Simulation summary

## AgCuS (Pnma), +0.5% uniaxial strain along [010]
PET-OMAD-S+D3(BJ) (machine-learned potential) results
remark: doubtful: it relaxed to a cell whose proportions differ from the given one's by over 8%
volume per atom: 15.6 Å3/atom
measured: unstrained AgCuS (Pmc21): volume = 17.58 Å³/atom (13 K, diffraction)

## BiMn<sub>2</sub>Cl (P3m1), pressure: 6 GPa
DFT-PBE results
theoretical density: 7.928 g/cm^3
average nearest-neighbor distance: 2.676 Å
min. Bi–1NN distance: 2.886 Å
maximum first-shell bond length around bismuth: 2.886 Å
volume strain ε<sub>V</sub>: -22.16 %

## B1 ZrC
RPBE results
volume per atom: 13.2 Å3/atom
measured: volume = 12.98 Å³/atom (298 K, diffraction)

## BaNiAl4O8 (Imm2)
PBE+U results
largest on-site spin moment: 1.820 μB